NaLiNb$_2$O$_6$ (R3); PBEsol; volume per atom 11.4 Å³ per atom
NbTiMo$_2$ (Fm$\bar{3}$m); PBE (remark: doubtful: it includes the strain energy of another functional's geometry); E$_{form}$ -0.08 eV/atom
PdNiSi$_2$ (P2$_1$/m), biaxially strained by +1% in the (001) plane, cell otherwise fixed; PBEsol; average distance from each atom to its closest neighbor 2.339 Å; distance from palladium to the closest atom in its first coordination shell 2.441 Å; longest Pd bond length in the first coordination shell 2.849 Å
Pb$_2$HfMnO$_6$ (P4mm); PBE+U; E$_{form}$ -2.30 eV/atom
Ga4Te2SeS, sheet, +1.2% biaxial strain in its plane; HSE06@PBE; computed smallest valence-to-conduction band gap at the same k-point 2.321 eV
In$_4$BAsSb$_4$ (R3m); vdW-DF-cx; volume per atom 30.8 Å³ per atom
MnFeNi$_6$ (P4/mmm); PET-OMat-S (machine-learned potential); single-crystal elastic constant C44 134.3 GPa; Poisson's ratio ν$_H$ in the Hill approximation 0.268; speed of sound (longitudinal, polycrystalline) 5.844 km/s; S-wave velocity of the polycrystalline material 3.290 km/s; elastic Debye temperature θ$_D$ 487.7 K
Ba$_2$ZrTe$_4$ (I4/mmm); PET-OMat-S (machine-learned potential) (remark: without LO-TO splitting); highest-frequency Γ mode without LO–TO splitting 181 cm-1
AgNi$_5$Sn$_2$ (Pm); LDA; computed energy band gap 0.00 eV
HfZr$_3$O$_8$ (Pmmm); HSE06; computed smallest valence-to-conduction band gap at the same k-point 5.018 eV
NbVN$_2$ (P3m1), ε_[1$\bar{1}$00] = +2%, uniaxial; PBE; unit-cell parameter a 3.146 Å; c lattice constant 5.698 Å; density 5.936 g/cm^3; average distance from each atom to its closest neighbor 1.910 Å; distance from vanadium to the closest atom in its first coordination shell 1.844 Å; longest V bond length in the first coordination shell 1.947 Å
BaCaHf$_2$O$_6$ (Pmm2), at 6 GPa; PBE; volume per atom 13.9 Å³ per atom
CdAl$_2$SnO$_6$ (P$\bar{3}$m1); MACE-MPA-0+D3(BJ) (machine-learned potential); modulus of rigidity (Hill average) 50.60 GPa; polycrystalline Young's modulus (Hill) 133.0 GPa; single-crystal elastic constant C11 254.4 GPa; single-crystal elastic constant C12 118.1 GPa; single-crystal elastic constant C13 104.9 GPa; single-crystal elastic constant C33 99.09 GPa
WMoS$_4$ (P$\bar{6}$m2); PBE+D3(BJ); density 6.513 g/cm^3; average distance from each atom to its closest neighbor 2.403 Å; unit-cell parameter a 3.151 Å; c lattice constant 12.10 Å; mean bond length between the Mo site and its 6 nearest neighbours 2.399 Å
Ti$_3$SiO$_8$ (Cmmm), applied [010]–[100] shear of +1.2%; PBEsol; hole effective mass (harmonic mean over directions) 2.302 m0; energy relative to the unstrained structure 0.233 meV atom⁻¹; shearing stress 0.647 GPa
GeCSi$_6$ (R3), -1% (0001) biaxial strain; GFN1-xTB (tight binding); volume per atom 17.5 Å³ per atom
GaAlBN$_3$ (Cm), at 16 GPa; r2SCAN+D3(BJ); volume per atom 8.6 Å³ per atom
alpha-quartz silicon dioxide, -1% (0001) biaxial strain; PBE (remark: without LO-TO splitting); highest-frequency Γ mode without LO–TO splitting 1126 cm-1; vs lab value: unstrained SiO2 (P3221): highest zone-centre phonon = 1157 cm⁻¹ (1.5 K, infrared reflectivity fit)
Si$_2$CGe (P$\bar{4}$m2), +1% (001) biaxial strain; LDA; volume per atom 14.7 Å³ per atom
W$_2$PdNi (Pmmm); RPBE (remark: doubtful: it includes the strain energy of another functional's geometry); E$_{form}$ 0.13 eV/atom
Pa$_3$Sb$_4$ (I$\bar{4}$3d), ε_[110] = +1%, uniaxial; r²SCAN; electronic density of states near the Fermi level (within about 0.4 eV) 2.254 states/eV per atom; energy relative to the unstrained structure 0.970 meV atom⁻¹; σ (uniaxial, tension positive) 1.073 GPa
Ge5Si3 (P3m1), -1.2% biaxial strain in the (0001) plane; GFN1-xTB (tight binding); volume per atom 23.0 Å³ per atom
Tl2MnCoBr6 (P-3m1), +1.5% biaxial strain in the (0001) plane; PBE; volume per atom 31.5 Å³ per atom
Ga$_5$AlP$_5$As (Cm); vdW-DF2 (remark: doubtful: it includes the strain energy of another functional's geometry); E$_{form}$ -0.24 eV/atom